HSE06 hybrid DFT run on KLiPaCl6 [P-31c, No. 163] finished: calculated direct band gap = 3.47 eV
HSE06 hybrid DFT run on Li4ZnTeO6 [C2, No. 5] finished: calculated direct band gap = 4.93 eV, calculated Eg (with SOC) = 4.78 eV, calculated direct gap Eg,dir with spin-orbit coupling included = 4.94 eV
HSE06 hybrid DFT run on W3MoSe4S4 [P-6m2, No. 187] finished: calculated direct band gap = 0.90 eV, calculated Eg (with SOC) = 0.60 eV, calculated direct gap Eg,dir with spin-orbit coupling included = 0.60 eV
GW (G0W0@r2SCAN) run on Pb3Zn3V2TeO14 [P321, No. 150] finished: calculated direct band gap = 5.21 eV, Z(VBM) = 0.77, quasiparticle weight at the conduction band minimum = 0.83, calculated Eg (with SOC) = 4.58 eV, calculated direct gap Eg,dir with spin-orbit coupling included = 5.01 eV; vs experimental value: band gap = 3.68 eV (trigonal)
HSE06 hybrid DFT run on C12H14CdCl4N2 [P21/c, No. 14] finished: calculated direct band gap = 4.33 eV, calculated Eg (with SOC) = 4.32 eV
HSE06 hybrid DFT run on Na3Ni2SnO6 [P-1, No. 2] finished: calculated direct band gap = 2.11 eV, calculated Eg (with SOC) = 2.05 eV
HSE06 hybrid DFT run on Ag2In2SiSe6 [Cc, No. 9] finished: calculated direct band gap = 1.42 eV, calculated Eg (with SOC) = 1.41 eV; vs experimental value: band gap = 1.76 eV (100 K, optical absorption edge), optical gap = 1.72 eV (single crystal, 200 K)
HSE06 hybrid DFT run on RbGeSbBr6 [P312, No. 149] finished: calculated direct band gap = 3.48 eV, calculated Eg (with SOC) = 3.23 eV, calculated direct gap Eg,dir with spin-orbit coupling included = 3.32 eV
HSE06 hybrid DFT run on KZnCrF6 [P-31c, No. 163] finished: calculated direct band gap = 5.99 eV
HSE06 hybrid DFT run on Nd3NiGaS7 [P63, No. 173] (remark: 4f levels left out) finished: calculated direct band gap = 3.01 eV
HSE06 hybrid DFT run on AlSiTe [R-3m] finished: calculated direct band gap = 1.93 eV, calculated Eg (with SOC) = 1.44 eV, calculated direct gap Eg,dir with spin-orbit coupling included = 1.88 eV
r2SCAN+rVV10 run on Nb2Te6I [P21/c, No. 14] finished: calculated direct band gap = 0.66 eV, calculated Eg (with SOC) = 0.60 eV
r2SCAN meta-GGA run on Na2Li2RhO4 [C2/m, No. 12] finished: calculated direct band gap = 0.23 eV
r2SCAN+rVV10 run on C10H12Br4N2Pb [C2/m, No. 12] finished: calculated direct band gap = 0.74 eV, calculated Eg (with SOC) = 0.68 eV
HSE06 hybrid DFT run on Sr2SnSe2S2 [P21/m] finished: calculated direct band gap = 2.36 eV, calculated Eg (with SOC) = 2.34 eV, calculated direct gap Eg,dir with spin-orbit coupling included = 2.34 eV
HSE06 hybrid DFT run on NaCa2Al4(CO3)4(OH)8Cl [P4/nmm] finished: calculated direct band gap = 7.25 eV, calculated Eg (with SOC) = 7.22 eV
HSE06 hybrid DFT run on (H3O)I·2H2O [Cc, No. 9] finished: calculated direct band gap = 4.78 eV, calculated Eg (with SOC) = 4.52 eV, calculated direct gap Eg,dir with spin-orbit coupling included = 4.52 eV
HSE06 hybrid DFT run on NaOsCl6 [P42/m, No. 84] finished: calculated direct band gap = 2.29 eV
HSE06 hybrid DFT run on langbeinite-type Ba2Zr2Si3O12 finished: calculated direct band gap = 6.15 eV, calculated Eg (with SOC) = 6.14 eV
HSE06 hybrid DFT run on LiAgTiF6 [P-31c] finished: calculated direct band gap = 4.19 eV, calculated Eg (with SOC) = 4.08 eV
HSE06 hybrid DFT run on C6H4N4S [Pbcn, No. 60] finished: calculated direct band gap = 3.04 eV, calculated Eg (with SOC) = 3.04 eV
HSE06 hybrid DFT run on Na3Ca2TcO6 [C2/m] finished: calculated direct band gap = 1.75 eV
r2SCAN meta-GGA run on CaVSbO6 [P-31c, No. 163] finished: calculated direct band gap = 2.12 eV, calculated Eg (with SOC) = 2.06 eV
r2SCAN meta-GGA run on NaN3 [C2/m] finished: calculated direct band gap = 4.92 eV